Simulation summary

Cd substituting for Al in Ti2GaAl in Pmmm (25% Cd) was studied in DFT-PBE, where its lattice parameter a equals 2.836 Å, its cell length b equals 4.059 Å, its c-axis length equals 5.664 Å, its average of the 12 shortest interatomic distances from the doping site equals 2.885 Å and its relative change in mean atomic volume equals 1.780 %.
Si substituting for Ga (Si_Ga) in ordered Ga0.25Al0.75As in #6 (1 in 4) was studied in DFT-PBE, where its lattice parameter a equals 6.655 Å, its cell length b equals 4.044 Å, its c-axis length equals 7.006 Å, its average of the 4 shortest interatomic distances from the doping site equals 2.439 Å and its relative change in mean atomic volume equals -0.116 %.
Within PBE+D3(BJ), NbSn2S4Se2 in Cm is found to have a lattice parameter a of 19.59 Å, a cell length b of 3.608 Å, a c-axis length of 5.805 Å, a mass density of 4.990 g/cm3, a mean NN distance of 2.534 Å and an angle between the a and c axes of the conventional cell of 91.06 °.
Within DFT-PBEsol, ordered Ge0.4Si0.6 in #12 is found to have a lattice parameter a of 20.31 Å, a cell length b of 3.918 Å, a c-axis length of 5.527 Å, a mass density of 3.601 g/cm3, a mean NN distance of 2.370 Å and an angle between the a and c axes of the conventional cell of 105.8 °.
Within DFT-PBEsol, NiAl2 in #164 is found to have a lattice parameter a of 2.781 Å and a c-axis length of 6.052 Å.
I substituting for S (I_S) (site 1 of 3) in ordered ZrS1.5Se0.5 in #156 (1 in 12) was studied in PBE+D3(BJ), where its lattice parameter a equals 3.657 Å, its c-axis length equals 11.92 Å, its average of the 3 shortest interatomic distances from the doping site equals 2.945 Å and its relative change in mean atomic volume equals 3.151 %.
Within DFT-PBE, BN in #119 (under -2% of biaxial strain in the (001) plane) is found to have a lattice parameter a of 2.511 Å and a c-axis length of 3.653 Å.
Mn substituting for Ni (Mn_Ni) in Ni2SbTe2 in #194 (8.33% Mn) was studied in rev-vdW-DF2, where its lattice parameter a equals 3.927 Å, its c-axis length equals 15.78 Å, its average of the 7 shortest interatomic distances from the doping site equals 2.656 Å and its relative change in mean atomic volume equals 1.036 %.
Li substituting for Na (Li_Na) (site 1 of 2) in ordered K0.2Na0.8Cl in #12 (1 in 12) was studied in DFT (r2SCAN), where its lattice parameter a equals 6.956 Å, its cell length b equals 4.017 Å, its c-axis length equals 16.75 Å, its average of the 6 shortest interatomic distances from the doping site equals 2.704 Å and its relative change in mean atomic volume equals -1.560 %.
wurtzite MgTe in P63mc was studied in DFT (r2SCAN), where its lattice parameter a equals 4.573 Å and its c-axis length equals 7.451 Å. When MgTe (P63mc) is measured, a = 4.53, c = 7.38 Å (wurtzite).
Within DFT-PBEsol, a two-dimensional (2D) nanosheet of HfNbSeSTe2 is found to have a lattice parameter a of 7.180 Å, a cell length b of 12.48 Å and a distance between the outermost atomic planes of 3.836 Å.
S substituting for I (S_I) (site 1 of 3) in ordered AgBr0.25I0.75 in #156 (1 in 12) was studied in DFT-PBEsol, where its lattice parameter a equals 4.454 Å, its c-axis length equals 14.63 Å, its average of the 4 shortest interatomic distances from the doping site equals 2.396 Å and its relative change in mean atomic volume equals -2.933 %.
Pt2Al3 in P-3m1 was studied in DFT (r2SCAN), where its lattice parameter a equals 4.204 Å and its c-axis length equals 5.198 Å. Measurements on it find a = 4.207, c = 5.173 Å (Ni2Al3 type, powder XRD with LaB6 standard).
InAlO3 in #12 was studied in DFT-PBEsol, where its lattice parameter a equals 12.84 Å, its cell length b equals 3.172 Å, its c-axis length equals 5.924 Å, its mass density equals 5.325 g/cm3, its mean NN distance equals 1.843 Å and its angle between the a and c axes of the conventional cell equals 101.2 °.
Within DFT-PBEsol, InGaTe5 in #82 is found to have a lattice parameter a of 7.906 Å, a c-axis length of 7.051 Å, a mass density of 6.198 g/cm3, a mean NN distance of 2.736 Å and a minimum atomic pair distance r_min of 2.667 Å.
Fe substituting for Pd (Fe_Pd) in Pd2PtNi5 in #123 (25% Fe) was studied in DFT-PBEsol, where its lattice parameter a equals 5.195 Å, its c-axis length equals 3.541 Å, its average of the 12 shortest interatomic distances from the doping site equals 2.531 Å and its relative change in mean atomic volume equals -1.704 %.
Within DFT (r2SCAN), OsPt4 in #166 is found to have a lattice parameter a of 2.768 Å and a c-axis length of 33.92 Å.
Within rev-vdW-DF2, HfPtSe4 in P-3m1 is found to have a lattice parameter a of 3.734 Å and a c-axis length of 11.57 Å.
Within DFT (LDA), Sr2NbTiO6 in #123 is found to have a lattice parameter a of 3.931 Å, a c-axis length of 7.854 Å, a mass density of 5.637 g/cm3, a mean NN distance of 2.105 Å and a mean nearest-neighbour (NN) distance of niobium for a coordination number of 6 of 1.970 Å.
Within rev-vdW-DF2, NbHfSe2Te2 in #10 is found to have a lattice parameter a of 6.366 Å, a cell length b of 3.668 Å, a c-axis length of 6.578 Å, a mass density of 7.406 g/cm3, a mean NN distance of 2.699 Å and an angle between the a and c axes of the conventional cell of 92.28 °.
Sb substituting for Si (Sb_Si) (site 3 of 3) in Mo2Si3C5 in #160 (1 in 12) was studied in DFT-PBE, where its lattice parameter a equals 3.138 Å, its c-axis length equals 41.10 Å, its average of the 4 shortest interatomic distances from the doping site equals 2.090 Å and its relative change in mean atomic volume equals 2.164 %.
Within DFT-PBEsol, AgCuSn in #139 is found to have a lattice parameter a of 3.977 Å, a c-axis length of 13.25 Å, a mass density of 9.196 g/cm3, a mean NN distance of 2.613 Å and a minimum atomic pair distance r_min of 2.578 Å.
Within DFT-PBE, P substituting for C in Si7C in P-43m (1 in 4) is found to have a lattice parameter a of 5.249 Å, an average of the 4 shortest interatomic distances from the doping site of 2.399 Å and a relative change in mean atomic volume of 3.168 %.
ZrTa3C4 in #11 was studied in DFT-PBE, where its lattice parameter a equals 7.841 Å, its cell length b equals 3.199 Å and its c-axis length equals 7.850 Å.
Ta substituting for Mo in W3Mo2 in I4/mmm (1 in 10) was studied in DFT-PBEsol, where its lattice parameter a equals 3.149 Å, its c-axis length equals 15.74 Å, its average of the 8 shortest interatomic distances from the doping site equals 2.740 Å and its relative change in mean atomic volume equals 0.453 %.
Within DFT-PBE, ordered Cd0.5Zn0.5S0.5Se0.5 in #25 is found to have a lattice parameter a of 4.075 Å, a cell length b of 4.124 Å, a c-axis length of 5.886 Å, a mass density of 4.850 g/cm3, a mean NN distance of 2.463 Å and a mean nearest-neighbour (NN) distance of zinc for a coordination number of 4 of 2.443 Å.
Within DFT-PBEsol, Zn substituting for In (Zn_In) in ordered In0.5Ga0.5P0.5As0.5 in #156 (1 in 9) is found to have a lattice parameter a of 4.046 Å, a c-axis length of 6.669 Å, an average of the 4 shortest interatomic distances from the doping site of 2.381 Å and a relative change in mean atomic volume of -1.557 %.
Within DFT (r2SCAN), Sn substituting for In in In4Sb3As in P-43m (1 in 16) is found to have a lattice parameter a of 6.467 Å, an average of the 4 shortest interatomic distances from the doping site of 2.816 Å and a relative change in mean atomic volume of 0.770 %.
MgCo4O8 in #160 was studied in DFT-PBEsol, where its lattice parameter a equals 5.608 Å and its c-axis length equals 14.27 Å.
Within DFT (r2SCAN), YLuO3 in #156 is found to have a lattice parameter a of 3.620 Å, a c-axis length of 5.800 Å, a mass density of 7.868 g/cm3, a mean NN distance of 2.246 Å and a minimum atomic pair distance r_min of 2.160 Å.
Within PBE+D3(BJ), ordered Hf0.5Zr0.5SeTe in #156 is found to have a lattice parameter a of 3.802 Å and a c-axis length of 12.71 Å.
Within r²SCAN+D3(BJ), β-ZrNCl is found to have a lattice parameter a of 3.604 Å, a c-axis length of 27.56 Å, a mass density of 4.521 g/cm3, a mean NN distance of 2.336 Å and a mean interlayer d-spacing of 9.185 Å. In experiments on it, a = 3.604, c = 27.672 Å (diffraction).